DFT results

crystal	space group	theory	result	observed
hexagonal TiRu3B2	No. 193	DFT (r2SCAN)	average volume per atom 12 Å³/atom	-
ZnO	Cmmm	DFT (r2SCAN)	average volume per atom 11 Å³/atom	ZnO (P63mc): volume = 11.90 Å³/atom (293 K, diffraction)
monoclinic TiTcO4	No. 12	r2SCAN+U	largest site-resolved magnetic moment 1.32 Bohr magnetons; saturation magnetic polarisation J_s 0.00 T; E(lowest non-FM order) − E(FM) -90 meV per magnetic atom	-
monoclinic Ni3GeS5	No. 4	r2SCAN+rVV10	largest site-resolved magnetic moment 1.35 Bohr magnetons; saturation magnetic polarisation J_s 0.00 T; E(lowest non-FM order) − E(FM) -47 meV per magnetic atom	-
rhombohedral scandium sesquisulfide	No. 167	diffusion Monte Carlo on cohesion (with LDA's fixed nodes, against r2SCAN)	cohesive energy correction ΔE_coh from diffusion quantum Monte Carlo -0.18 eV atom⁻¹	-
orthorhombic TaFeAl2	No. 63	DFT (r2SCAN)	largest site-resolved magnetic moment 2.12 Bohr magnetons; saturation magnetic polarisation J_s 0.00 T; magnitude of the spin polarization at the Fermi level 0.00 %; E(lowest non-FM order) − E(FM) -160 meV per magnetic atom	-
monoclinic YZrIrO6	No. 14	hybrid DFT (HSE06)	average volume per atom 12 Å³/atom	-
monoclinic Tl2W2O7	No. 14	DFT (r2SCAN)	computed band gap E_g 2.3 eV	-
orthorhombic KBaBi2MnFe3O10	No. 44	DFT (r2SCAN)	average volume per atom 13 Å³/atom	-
cubic Hf3MnRuAlO	No. 216	DFT (r2SCAN)	average volume per atom 15 Å³/atom	-
orthorhombic Pb3TiO4	No. 62	r2SCAN+U+rVV10	density ρ 8.91 g/cc; energy above the convex hull of competing phases 41 meV/atom; N(E_F) 0.08 per eV per atom	-
(11-21) hexagonal Sc3N surface	No. 182	DFT (r2SCAN)	specific surface energy 1.4 J m-2	-
Bi2GeS5	C2/c	r2SCAN+rVV10	computed band gap E_g 1.7 eV	-
trigonal dichromium carbide	No. 164	DFT (r2SCAN)	largest site-resolved magnetic moment 1.29 Bohr magnetons; saturation magnetic polarisation J_s 0.00 T; magnitude of the spin polarization at the Fermi level 0.00 %; E(lowest non-FM order) − E(FM) -56 meV per magnetic atom	-
rhombohedral ZrB3	No. 166	DFT (r2SCAN)	net magnetization 0.0 μB/atom	-
cubic Ba2Ge	No. 225	hybrid DFT (HSE06)	computed band gap E_g 0.3 eV	-